* hexagonal Ge$_3$C (P6$_3$mc): GGA-PBEsol lattice constant a 3.594 Å, lattice constant c 12.22 Å
* Fe3N (P6322), O substituting for N, 1 in 6: GGA-PBE lattice constant a 4.677 Å, lattice constant c 4.319 Å, mean distance from the doped site to its 6 nearest neighbours 1.983 Å, change in volume per atom 1.119 %
* orthorhombic Si$_2$N$_2$O (Cmc2$_1$): r²SCAN lattice constant a 8.888 Å, lattice constant b 5.502 Å, lattice constant c 4.856 Å, density 2.803 g/cm³, mean distance to the nearest neighbour 1.663 Å, shortest distance between two atoms 1.625 Å; vs expt.: a = 8.872, b = 5.492, c = 4.849 Å (diffraction, on the paper's own axes), density 2.84 g/cm³ (sinoite, calculated from X-ray cell)
* rhombohedral SbTiO$_3$ (R3m): r²SCAN lattice constant a 5.777 Å, lattice constant c 7.101 Å, density 5.282 g/cm³, mean distance to the nearest neighbour 1.978 Å, shortest distance between two atoms 1.965 Å